Calculated properties

Compound; Space group; System; Theory; Remark; Result; experimental value
ZnCdIn4O8; I-4m2; Sn substituting for In, 1 in 8; r2SCAN; -; "cell length a 6.447 angstrom; c lattice constant 9.124 angstrom; mean dopant–neighbour distance over the 6 closest atoms 2.113 angstrom; relative change in mean atomic volume 0.936 %"; -
hcp iron; -; -; PBE; doubtful; "cell length a 2.460 angstrom; c lattice constant 3.890 angstrom; crystallographic density Dx 9.100 g cm⁻³; mean distance to the closest neighbouring atom 2.408 angstrom; shortest interatomic distance 2.408 angstrom"; Fe (α, bcc, Im-3m): density = 7.87 g/cm³ (298 K)
CoPtPd4Ni2; R3m; -; PBEsol; -; "cell length a 2.676 angstrom; c lattice constant 51.33 angstrom; crystallographic density Dx 12.47 g cm⁻³; mean distance to the closest neighbouring atom 2.559 angstrom; mean interatomic distance between cobalt and its 12 nearest neighbouring atoms 2.628 angstrom; mean interatomic distance between platinum and its 12 nearest neighbouring atoms 2.732 angstrom"; -
hafnium silicate; I4̄m2; at a (001) biaxial strain of +1%, indices referred to the ordered structure's axes; PBE; -; "cell length a 5.888 angstrom; c lattice constant 8.240 angstrom"; -
mullite-type Bi₂Al₄O₉; -; -; PBEsol; -; "cell length a 7.721 angstrom; lattice constant b 8.157 angstrom; c lattice constant 5.726 angstrom"; a = 7.712, b = 8.112, c = 5.708 Å (diffraction, on the paper's own axes)
Ga₂TeSe; P6̄m2; -; PBE+D3(BJ); -; "cell length a 3.934 angstrom; c lattice constant 16.28 angstrom; crystallographic density Dx 5.266 g cm⁻³; mean distance to the closest neighbouring atom 2.511 angstrom; mean interatomic distance between gallium and its 4 nearest neighbouring atoms 2.546 angstrom"; -
zinc-blende AlP; F-43m; -; PBE; -; cell length a 5.511 angstrom; a = 5.42 Å (zinc blende)
Bi2Sb2S3Te2Se; Cm; -; PBE+D3(BJ); -; "cell length a 14.81 angstrom; lattice constant b 4.029 angstrom; c lattice constant 9.085 angstrom; crystallographic density Dx 6.711 g cm⁻³; mean distance to the closest neighbouring atom 2.706 angstrom; lattice angle β of the conventional cell 94.49 degrees"; -
ZrSnSe₄; P2/m; point defect I_Se (next to 2 Sn and 1 Zr), sublattice concentration 1/16; PBE+D3(BJ); -; "cell length a 6.150 angstrom; lattice constant b 3.787 angstrom; c lattice constant 6.736 angstrom; mean dopant–neighbour distance over the 3 closest atoms 3.038 angstrom; relative change in mean atomic volume 3.946 %"; -
ZrCuSiAs; P4/nmm; -; PBEsol; -; "cell length a 3.640 angstrom; c lattice constant 9.513 angstrom; crystallographic density Dx 6.793 g cm⁻³; mean distance to the closest neighbouring atom 2.572 angstrom; shortest interatomic distance 2.489 angstrom"; a = 3.674, c = 9.571 Å
Bi₂SSeTe; R3m; -; PBE+D3(BJ); -; "cell length a 4.171 angstrom; c lattice constant 28.66 angstrom; crystallographic density Dx 7.572 g cm⁻³; mean distance to the closest neighbouring atom 2.948 angstrom; mean interlayer spacing ⟨d⟩ 9.555 angstrom"; -
KIn2Ga2; I4/mmm; Al substituting for Ga, 10% Al; PBEsol; -; "cell length a 4.616 angstrom; c lattice constant 11.65 angstrom; mean dopant–neighbour distance over the 5 closest atoms 2.784 angstrom; relative change in mean atomic volume 0.497 %"; -